r²SCAN run on orthorhombic yttrium indium oxide, under 6 GPa pressure (remark: without LO-TO splitting) finished: highest-frequency Γ mode without LO–TO splitting = 654 cm⁻¹; vs experimental value: YInO3 (P63cm) at ambient pressure: highest zone-centre phonon 611 cm⁻¹ (powder, 295 K, Raman)
GGA-PBEsol run on orthorhombic Mg1 O3 V1 (#63), uniaxial [001] strain of -1% (remark: without LO-TO splitting) finished: highest-frequency Γ mode without LO–TO splitting = 980 cm⁻¹
PET-OMAD-S (machine-learned potential) run on tetragonal ordered Cd0.5Hg0.5Te (#115), under 8 GPa pressure (remark: without LO-TO splitting) finished: highest-frequency Γ mode without LO–TO splitting = 196 cm⁻¹
HSE run on cubic Cr2 Ir1 (#227) (remark: without LO-TO splitting) finished: highest-frequency Γ mode without LO–TO splitting = 289 cm⁻¹
r²SCAN run on In3Ga2P3Sb2 (R3m) (remark: without LO-TO splitting) finished: highest-frequency Γ mode without LO–TO splitting = 354 cm⁻¹
SevenNet-l3i5 (machine-learned potential) run on V3GaO8 (Cm), -3.6% uniaxial strain along [010] (remark: without LO-TO splitting) finished: highest-frequency Γ mode without LO–TO splitting = 877 cm⁻¹
r²SCAN run on rhombohedral In1 O2 V1 (#166) (remark: without LO-TO splitting) finished: highest-frequency Γ mode without LO–TO splitting = 502 cm⁻¹
r²SCAN+D3(BJ) run on rhombohedral carbon dioxide (#166), under 1.5 GPa pressure (remark: without LO-TO splitting) finished: highest-frequency Γ mode without LO–TO splitting = 2346 cm⁻¹; vs experimental value: CO2 (alpha-CO2 (cubic), Pa-3): highest zone-centre phonon 2344 cm⁻¹ (film, 65 K, infrared transmission spectroscopy)
r²SCAN run on tetragonal ordered Cd0.5Hg0.5S (#122), ε_biax = +1% in the (100) plane (remark: without LO-TO splitting) finished: highest-frequency Γ mode without LO–TO splitting = 281 cm⁻¹
PET-OMat-S (machine-learned potential) run on rhombohedral ordered Ga0.75Al0.25P0.75Sb0.25 (#160), constrained to the Ga3AlAs3Sb lattice (remark: without LO-TO splitting) finished: highest-frequency Γ mode without LO–TO splitting = 345 cm⁻¹
PET-OMat-S (machine-learned potential) run on rhombohedral Al7 As5 Sb2 (#160) (remark: without LO-TO splitting) finished: highest-frequency Γ mode without LO–TO splitting = 367 cm⁻¹
r²SCAN run on Ca4GeSe5 (I4) (remark: without LO-TO splitting) finished: highest-frequency Γ mode without LO–TO splitting = 208 cm⁻¹
GGA-PBEsol run on rhombohedral Bi1 F6 Tl1 (#148) (remark: without LO-TO splitting) finished: highest-frequency Γ mode without LO–TO splitting = 503 cm⁻¹
r²SCAN run on trigonal Pb1 S3 Te1 Zn3 (#156), constrained to the HgZn3S3Te lattice (remark: without LO-TO splitting) finished: highest-frequency Γ mode without LO–TO splitting = 369 cm⁻¹
HSE run on cubic Al1 Co2 Fe1 (#225), uniaxial [001] strain of -3.6% (remark: without LO-TO splitting) finished: highest-frequency Γ mode without LO–TO splitting = 368 cm⁻¹
GGA-PBEsol run on cubic Ag3 Ge1 (#221) (remark: without LO-TO splitting) finished: highest-frequency Γ mode without LO–TO splitting = 162 cm⁻¹